Computed values

| Compound | Symmetry | System | expt. | Theory | Remark | Calculated widest gap near the Fermi level [eV] | Calculated gap between filled and empty levels [eV] |
|---|---|---|---|---|---|---|---|
| Fr3K2AgSb2 | R-3m, no. 166 | neutral Sb antisite on the Ag site, 32-atom cell | - | PBE0 | doubtful | 0.961 | 0.961 |
| Sb2S2Se | R3m | - | Sb2S2Se (alloy, Pnma): band gap 1.42 eV (film, optical transmission) | r2SCAN | - | 0.485 | 0.485 |
| Y2ZnO4 | C2/m, no. 12 | Hg on the Zn site, 1 in 4 | - | WC | - | 2.827 | 2.827 |
| K2H2AlOF5 | Cmcm, no. 63 | Pb on the Al site, 1 in 4 | - | r2SCAN+rVV10 | - | 4.171 | 0.650 |
| H-type La2Si2O7 | P-1 | - | - | N12 | - | 3.932 | 3.932 |
| Na3PuO4 | Fmmm, no. 69 | - | - | r2SCAN | - | 0.580 | 0.580 |
| InGa5P2As4 | Cm, no. 8 | neutral In antisite on the Ga site (site 2 of 5), 36-atom cell | - | HSE06 | - | 1.378 | 1.378 |
| MgY2HfO6 | R3, no. 146 | neutral Mg antisite on the Hf site, 40-atom cell | - | LDA | - | 4.497 | 0.000 |
| zinc blende aluminum monophosphide | - | - | band gap 2.45 eV (300 K, indirect absorption edge) | HSE06 | - | 2.305 | 2.305 |
| CsRbAg2HfSe4 | P2, no. 3 | neutral Ag vacancy (site 2 of 2), 36-atom cell | - | r2SCAN | - | 2.295 | 0.000 |
| W2Se3Te | P-6m2, no. 187 | - | - | HSE06 | - | 1.107 | 1.107 |
| In3AlP2As2 | Amm2, no. 38 | Hg on the In site (site 1 of 2), 8.33% Hg | - | HSE06 | - | 1.075 | 0.000 |
| Cs2SeF2Cl4 | I4/mmm, no. 139 | - | - | HSE06 | - | 3.558 | 3.558 |
| Ba3W2O9 | R-3c | Rh substituting for W, 1 in 4 | - | PBEsol | - | 1.929 | 0.710 |
| Fr2PtH4 | I4/mmm, no. 139 | neutral Pt vacancy, 28-atom cell | - | PBEsol | - | 1.344 | 0.772 |
| Cd3PCl3 | Pm, no. 6 | - | Cd3PCl3 (phase not stated): optical gap 2.7 eV (UV-visible absorption) | HSE06 | - | 2.152 | 2.152 |